DFT results

* CuGaGeSiAsP3 (P1): hybrid DFT (HSE06) magnetic moment 0.0 μB per atom
* chalcopyrite SnMgP2, bands: hse06, direction: fastest, kelvin: 600, field: 100, length: 50, height: 0.6: ensemble Monte Carlo (on r2SCAN's valleys corrected by HSE06, with an input set by hand) (remark: with an input chosen by hand) mean electron velocity over the first 50 nm of travel (E = 100 kV/cm, T = 600 K) 1.93 10⁷ cm/s, longitudinal electron mobility (∥ E, Monte Carlo, 600 K) 460 cm²/(V s)
* MoTe3O9 (P31c), (10-11) surface: r2SCAN+rVV10 surface energy γ 0.6 J m-2
* HfRb2O3 (P21/m, No. 11): r2SCAN0 calculated direct gap Eg^dir 5.32 eV, density 4.67 g cm⁻³, E_hull (compound itself excluded from the hull) 127 meV per atom
* BiCaNa (F-43m, No. 216), carriers: electrons, per-atom: 0.1: DFT (r2SCAN) Tc at 0.1 e/atom electron doping (r2SCAN) 0.0 K, anisotropic Tc at a doping of 0.1 electrons per atom (r2SCAN) 0.0 K, EPC constant λ at an n-type doping level of 0.1 electrons/atom (r2SCAN) 0.28, logarithmic average phonon frequency ω_log at a doping of 0.1 electrons per atom in r2SCAN 10.9 meV
* FeAsO4 (Cmmm, No. 65), temperature: 300: Boltzmann equation in r2SCAN+U average phonon linewidth-to-frequency ratio at 300 K from the Boltzmann transport equation with r2SCAN+U 1.26 %, relative contribution of phonon coherences to the lattice thermal conductivity at 300 K (BTE, r2SCAN+U) 1.28 %
* In4PbTe3 (I4/mcm, No. 140): HSE06, intrinsic part, bands filled at 300 K HSE06 SHC 46 ħ/e S/cm, σSH (HSE06, spin ∥ spin current) 38 ħ/e S/cm
* MgPb4Se5 (C2/m, No. 12), temperature: 600, bands: hse06, carriers: holes, doping: 19: perturbation theory (r2SCAN) ε_inf specified in the AMSET settings 13.5
* Bi2O3 (Pccn, No. 56): G₀W₀@r2SCAN (with r2SCAN's spin-orbit coupling added) calculated spin-orbit-corrected G0W0 minimum direct gap 3.55 eV, calculated difference between the direct and fundamental band gaps (G0W0+SOC) 0.00 eV
* V2O3(SeO3)2 (P21/c): HSE06, on the structure from r2SCAN, of the electrons alone, at long wavelengths HSE06 birefringence 0.422, refractive index n (HSE06) 2.035
* HfSi2O6(110) surface (C2/c, No. 15): DFT (r2SCAN) surface energy γ 1.0 J m-2
* Cd3HgSb3As2P3(010) surface (P1, No. 1): DFT (r2SCAN) surface energy γ 0.5 J m-2
* CoN(331) surface (F-43m, No. 216): DFT (r2SCAN) surface energy γ 1.5 J m-2
* SnPtRuZrHfTe(112) surface (Pmm2, No. 25): DFT (r2SCAN) (remark: may be polar) surface energy γ 1.6 J m-2
* Zn3HgPt4 (Pmmm, No. 47): DFT (r2SCAN) magnetic moment 0.0 μB per atom
* IrTe2 (Pnma): DFT (r2SCAN) RMS Fermi velocity vF,rms 3.85 10⁵ m/s, plasma frequency along the a axis 2.84 eV, plasma frequency ωp along b 1.85 eV, ωp,c 0.83 eV
* IrBeSbTe2 (Pca21, No. 29), wavelength: 430, thickness: 500, diameter: 20, bias: 1.2, gap: HSE06, bands: semilocal: a photodiode's simulation (drift-diffusion, with HSE06's gap and AMSET on r2SCAN's bands) bandwidth (BW) as a photodiode 16.58 GHz, quantum efficiency at a wavelength of 430 nm 100 %, product of 3 dB bandwidth and QE 16.58 GHz, photodiode saturation current density 2518.5 A/cm²
* Co3Ca2SrN3 (P42/mmc, No. 131): hybrid DFT (HSE06) calculated energy gap 0.7 eV
* BeZr6B11 (P-62m, No. 189): DFT (r2SCAN) density 5.94 g cm⁻³, E_hull (compound itself excluded from the hull) -3 meV per atom, cohesive energy 6.90 eV/atom, total DOS at the Fermi energy 0.11 per eV per atom
* Ru4ThAs10P2 (C2/m, No. 12): DFT (r2SCAN) modulus of rigidity 101 GPa, Young's modulus 245 GPa
* Mg3InB2 (P3m1): DFT (r2SCAN) mean atomic volume 16 Å^3/atom
* InS (Pnnm, No. 58): hybrid DFT (HSE06) mean atomic volume 26 Å^3/atom [expt.: volume = 23.29 Å³/atom (diffraction)]
* ZnGa3ON3 (R3m): HSE06 with spin-orbit coupling where it matters, at 300 K electron density-of-states effective mass (HSE06) 0.21 m_e
* Bi3Se4 (R-3m): vdW-DF3-opt2 mean atomic volume 29 Å^3/atom [expt.: volume = 29.67 Å³/atom (diffraction)]